Task: estimate the LDA result for rock salt WN.
Answer: theoretical band gap Eg 0.00 eV

Q: What does M06-HF give for GaAlN2 (space group R3m, no. 160) (+1.6% biaxial strain in the (0001) plane, other dimensions held) (remark: doubtful: the k-points may have missed a band edge, or a crossing of bands)?
A: The theoretical band gap Eg is 10.15 eV.

In the lab, unstrained YNbO4 (monoclinic fergusonite, C2/c) shows a band gap of 4.55 eV (powder, UV-vis diffuse reflectance).
Q: What does AM05 give for tetragonal YNbO4 (space group I41/a) (+2.4% biaxial strain in the (001) plane, other dimensions held)?
A: The theoretical band gap Eg is 3.74 eV.

Task: estimate the HISS result for GaSc2Al2N5 (space group C2).
Answer: theoretical band gap Eg 4.61 eV